Calculated properties

1. SrHfTa2O8 [Cm], +1.5% biaxial strain in the (001) plane, other dimensions held: PBEsol strain energy per atom 4.122 meV per atom, half-trace of the in-plane stress tensor (compression negative) 3.490 GPa
2. Mn6GaCuN2 [Fm-3m]: PET-OMat-S (machine-learned potential) lowest ω_opt(Γ) (< 0 if imaginary) 110.0 cm⁻¹
3. AgScTe2 [P4/mmm], at 1 GPa: PET-OMat-S (machine-learned potential) volume 26 Å³/atom
4. stannite Cu2CdGeSe4, ε_biax = -3.6% in the (001) plane, all other strains zero: PET-OMAD-S (machine-learned potential) strain energy per atom 28.25 meV per atom, half-trace of the in-plane stress tensor (compression negative) -6.071 GPa
5. rock-salt ScN, uniaxial strain ε = -1.6% along [110]: LDA volume 11 Å³/atom; vs observed: unstrained ScN (Fm-3m): volume 11.46 Å³/atom (diffraction)
6. ordered W0.75Mo0.25S2 [Pmm2], +0.8% (010) biaxial strain: GFN1-xTB (tight binding) volume 17 Å³/atom
7. CuAl2-type CrSb2 [I4/mcm], no spin: PBEsol a-axis length 6.377 Å, unit-cell parameter c 5.521 Å, D_calc 8.743 g/cm^3, mean nearest-neighbor separation 2.762 Å; vs observed: CrSb2 (loellingite, Pnnm): density 7.25 g/cm³ (80 K)
8. Fe3Pt2Ni3 [Pmmm]: PBEsol N(E) within ~0.2 eV of EF 0.713 states/eV per atom, spin polarisation of the electronic states near the Fermi level -41.89 %, largest atomic spin magnetic moment 2.846 Bohr magnetons
9. ordered Zr0.5Ti0.5Si2 [F222], ε_biax = +2.4% in the (001) plane, all other strains zero: PBE N(E) within ~0.2 eV of EF 0.377 states/eV per atom, half-trace of the in-plane stress tensor (compression negative) 6.561 GPa
10. wurtzite HgS, -3.6% uniaxial deformation along [11-20], cell otherwise fixed: PET-MAD-S 1.6 (machine-learned potential) (remark: without LO-TO splitting) highest Γ-point phonon frequency 301 cm⁻¹; vs observed: unstrained HgS (P3121): highest zone-centre phonon 342 cm⁻¹ (Raman and infrared spectroscopy)
11. ordered BaSn0.5Ge0.5Se2, ultrathin sheet: GLLB-SC conduction-band effective mass 0.30 mₑ
12. ordered Al0.5Ga0.5PS4 [C2]: LDA (remark: doubtful: it includes the strain energy of another functional's geometry) formation energy -0.7 eV/atom
13. B2 TiCo: EAM (force field) polycrystalline longitudinal sound velocity 5.198 km s⁻¹, polycrystalline transverse sound velocity 2.189 km s⁻¹, Debye temperature ΘD from the average sound velocity 304.5 K; vs observed: Debye temperature 400 K (from elastic constants, quoted from Siethoff)
14. ordered HfTa0.5Nb0.5N2 [P3m1], P3m1 configuration, 10% heteroatomic pairs: PBEsol N(E) within ~0.4 eV of EF 0.299 states/eV per atom, energy measured from that of the P3m1 ordering with an unlike-pair fraction of 20% 8.749 meV per atom
15. ordered MoTe1.5S0.5, ultrathin sheet, biaxial strain ε∥ = +2.4%: PBEsol calculated lowest direct band-gap energy E_dir 1.041 eV
16. TlAlPAs [P3m1]: SevenNet-0 (machine-learned potential) formation energy -0.2 eV/atom
17. Pb7S6Se [R3m]: PBE conduction-band effective mass 0.52 mₑ
18. ordered Ga0.25In0.75As0.75Sb0.25 [Pmm2]: MACE-MPA-0 (machine-learned potential) volume 30 Å³/atom
19. InAuO [P4/mmm]: RPBE (remark: doubtful: the cell is unstable against strain in DFT) elastic modulus C11 61.82 GPa, elastic modulus C12 63.94 GPa, elastic modulus C13 64.87 GPa, elastic modulus C33 120.4 GPa, elastic modulus C44 -1.87 GPa
20. Cd4CrAlO7 [P63/mmc]: PBE+U net spin moment 0.2 μ_B/atom
21. MoReTe4 [R3m]: LDA (remark: doubtful: it includes the strain energy of another functional's geometry) formation energy 0.1 eV/atom
22. LiCu3O8 [Amm2]: PBEsol N(E) within ~0.4 eV of EF 0.683 states/eV per atom
23. TlPbI3 [Pm-3m]: rVV10 harmonic mean of the directional hole effective masses 0.125 mₑ
24. InTaCl8 [P2], +0.75% (010) biaxial strain: PBE+D3(BJ) a-axis length 5.951 Å, cell parameter along the b axis 7.777 Å, unit-cell parameter c 6.136 Å, D_calc 3.428 g/cm^3, mean nearest-neighbor separation 2.345 Å, minimum distance from Ta to its nearest neighbors 2.263 Å